Simulation summary

Y2TeSe2 (Immm)
functional: Boltzmann equation in r2SCAN
wave-like tunneling fraction of the lattice thermal conductivity at 300 K from the Boltzmann transport equation with r2SCAN: 1.89 %
r2SCAN Boltzmann-transport lattice thermal conductivity anisotropy (highest/lowest direction) at 300 K: 1.84
κ<sub>lat</sub> along the lowest-conductivity axis (T = 300 K, BTE, r²SCAN): 3.38 W/(m·K)
average relative linewidth ⟨Γ/ω⟩ at 300 K from the r2SCAN phonon Boltzmann equation: 2.37 %
directionally averaged lattice thermal conductivity κ<sub>L</sub> at 300 K from the r2SCAN phonon BTE: 5.15 W/(m·K)

tetragonal BrCu<sub>2</sub>Te (I-42d, no. 122)
functional: r2SCAN meta-GGA
Allen-Dynes logarithmic average frequency ω<sub>ln</sub> calculated with the r2SCAN functional: 6.6 meV
λ<sub>L</sub> (clean limit, r2SCAN): 106 nm
coherence length ξ of the defect-free superconductor calculated with the r2SCAN functional: 49 nm
relative width of the superconducting gap distribution on the Fermi surface (r2SCAN functional): 23 %
electron–phonon coupling constant times mean square phonon energy in r2SCAN: 95 meV²

α-tin(II) tungstate
functional: r2SCAN meta-GGA
V/N: 14 A^3/atom
expt.: volume = 13.65 Å³/atom (diffraction)

orthorhombic GaO<sub>6</sub>Y<sub>3</sub> (Cmc2<sub>1</sub>, no. 36)
functional: an optimally tuned hybrid (PBE-based, with a spin-orbit correction)
calculated band gap indirectness (E<sub>dir</sub> − E<sub>g</sub>) from the optimally tuned hybrid: 0.12 eV

rhombohedral Rh<sub>3</sub>SbSr<sub>2</sub> (R-3m, no. 166)
functional: r2SCAN meta-GGA
shear modulus G: 43 GPa
Young's modulus E: 114 GPa

rhombohedral InSe<sub>3</sub>Y (R3m, no. 160)
functional: r2SCAN+rVV10
density: 5.11 g/cm³
formation energy ΔE<sub>cp</sub> relative to the most competing phases: 25 meV per atom
cohesive energy: 4.42 eV per atom

NaSrP (P-62m), temperature: 300, bands: hse06, carriers: electrons, doping: 19
functional: r2SCAN's bands fitted to HSE06's (without spin-orbit coupling)
input band gap at the HSE06 level: 2.01 eV

tetragonal O<sub>8</sub>P<sub>2</sub>SbY (I-4m2, no. 119), (310) slab
functional: r2SCAN meta-GGA
surface energy per unit area: 0.6 J m⁻²